Computed values

## Pb2SSe [R-3m]
revTPSS results
theoretical Eg^dir: 0.406 eV
observed: PbS0.5Se0.5 (alloy, Fm-3m): band gap 0.33 eV (300 K)